At the r²SCAN+rVV10 level, P42/mnm TaO2(110) on P42/mnm TiO2(100) (remark: this method failed a lab check: work of separation) shows a work of separation of 1.35 J/m².
According to MS2, In₆S₇ [P2₁/m] has a calculated least direct gap of 0.41 eV. In experiments on In6S7 (P21/m), the band gap is 0.93 eV (optical band-edge spectroscopy).
According to r2SCAN meta-GGA, Cr₆AlSn [R-3] (remark: The state that began with all its spins parallel has lost its moments, and lies 284 meV per spin above this order in r2SCAN, which is far less than parallel spins do in the model. So its spins don't follow the model, and none of these values can be relied on) has a Neel temperature of 1390 K.
At the r²SCAN with HSE06 band edges level, a titanium dopant on an aluminum site in Ca₃Al₃NbSi₂O₁₄ [P321] shows a transition level below conduction band (0/-1) of 0.62 eV.
At the r2SCAN meta-GGA level, PbAl₂O₄ [Ama2] shows a rms displacement along one axis at 298 K (Pb) of 0.097 Å, a rms displacement along one axis at 298 K (Al) of 0.076 Å and a rms displacement along one axis at 298 K (O) of 0.101 Å.
At the r²SCAN+U+rVV10 level, CsCoPuCl₆ [P2₁] shows a calculated band gap of 1.13 eV.
According to r2SCAN meta-GGA, Sr₄Pt₉Al₂₄ [P-1] has a mean Bader charge (Pt) of -4.47 e and a mean Bader charge (Al) of 1.57 e.
According to r2SCAN meta-GGA, In₂IrO₆ [P4₂/mnm] has a rms displacement at 298 K (In, c) of 0.060 Å, a rms displacement at 298 K (In, perpendicular to c) of 0.075 Å, a rms displacement at 298 K (Ir, c) of 0.050 Å, a rms displacement at 298 K (Ir, perpendicular to c) of 0.056 Å, a rms displacement at 298 K (O, c) of 0.072 Å and a rms displacement at 298 K (O, perpendicular to c) of 0.088 Å.
According to r2SCAN meta-GGA, the 193Ir Mössbauer spectrum of Rh8Ir [I4/mmm] has a quadrupole splitting (Ir) of 0.08 mm/s, a field gradient Vzz (Ir) of 0.50 ×10²¹ V/m² and a field gradient's asymmetry (Ir) of 0.00.
At the r²SCAN+rVV10 level, LiAu₃TiTe₄ [P-43m] shows a field gradient Vzz (Au) of -8.85 ×10²¹ V/m², a field gradient's asymmetry (Au) of 0.00, a quadrupole coupling size (Au) of 117 MHz and a highest NQR line (Au) of 58.5 MHz.
At the r2SCAN meta-GGA level, ScTi₂AuN [P4/mmm] shows a field gradient Vzz (Au) of -2.72 ×10²¹ V/m², a field gradient's asymmetry (Au) of 0.28, a quadrupole coupling size (Au) of 36.0 MHz and a highest NQR line (Au) of 18.2 MHz.
At the r²SCAN with HSE06 band edges level, an oxygen-on-nitrogen antisite in Ba₂MgC₆O₆N₆ [R-3] (remark: further charges may be stable) shows a zero phonon line (hole capture at charge -1) of 4.15 eV, a relaxation energy (hole capture at charge -1) of 1.62 eV, a mean phonon energy (hole capture at charge -1) of 98 meV, a classical barrier to nonradiative capture (hole capture at charge -1) of 0.98 eV, an emission peak if radiative (hole capture at charge -1) of 2.53 eV and an emission width at 300 K (hole capture at charge -1) of 0.96 eV.
At the r2SCAN meta-GGA level, 197Au Mössbauer spectroscopy of BaAu₂In [Pnma] shows a quadrupole splitting (Au) of 3.45 mm/s, a field gradient Vzz (Au) of 28.4 ×10²¹ V/m² and a field gradient's asymmetry (Au) of 0.97.
According to r²SCAN+rVV10, MgIrCl₆ [C2] has a field gradient Vzz (Ir) of 5.45 ×10²¹ V/m² and a field gradient's asymmetry (Ir) of 0.29.
According to r²SCAN + SOC, Mg₂CoPt₉ [P4/mmm] has an orbital moments (spins along c, Co) of 0.045 μB and an orbital moments (spins along a, Co) of 0.045 μB.
According to r2SCAN meta-GGA, Ti₂Mn₂CoIrSi₂ [P-4m2] has a field gradient Vzz (Si) of 0.22 ×10²¹ V/m².
At the r2SCAN meta-GGA level, Pt3Zn3Ga [R-3m] shows a field gradient Vzz (Pt) of 12.6 ×10²¹ V/m² and a field gradient's asymmetry (Pt) of 0.36.
According to r²SCAN+rVV10, Au(AsF6)F [P21/c] has a field gradient Vzz (Au) of -20.9 ×10²¹ V/m², a field gradient's asymmetry (Au) of 0.47, a quadrupole coupling size (Au) of 276 MHz and a highest NQR line (Au) of 143 MHz.
According to r²SCAN+U, CaMo₂O₄ [Fd-3m] has a rms displacement along one axis at 298 K (Ca) of 0.086 Å, a rms displacement along one axis at 298 K (Mo) of 0.073 Å and a rms displacement along one axis at 298 K (O) of 0.087 Å.
According to r2SCAN meta-GGA, Ba₃InSn₂O₉ [P-3m1] has a spin wave stiffness of 737 meV Å² and an exchange stiffness of 1.3 pJ/m.
At the r²SCAN + SOC level, HfFeB₄ [Cmmm] shows a magnetic anisotropy constant of 0.083 MJ/m³ and a magnetic anisotropy energy of 0.027 meV per magnetic atom.
According to r2SCAN meta-GGA, Na₃Eu(CO₃)₃ [Ama2] has a rms displacement at 298 K (C, a) of 0.098 Å, a rms displacement at 298 K (C, b) of 0.097 Å, a rms displacement at 298 K (C, c) of 0.096 Å, a rms displacement at 298 K (O, a) of 0.125 Å, a rms displacement at 298 K (O, b) of 0.113 Å and a rms displacement at 298 K (O, c) of 0.124 Å.
According to r2SCAN meta-GGA, Cu2SO4 [C2/c] (at 300 K) has an isotopically pure lattice thermal conductivity of 1.4 W/(m K), a lattice thermal diffusivity of 0.60 mm²/s and a heat capacity weighted anharmonic linewidth percent of frequency of 4.1.
At the r²SCAN with HSE06 band edges level, a gadolinium dopant on a terbium site in Rb₂TbYO₄ [P-3m1] (optimal growth conditions for forming the defect) shows a formation energy with Fermi level at valence band top (charge 0) of 0.01 eV.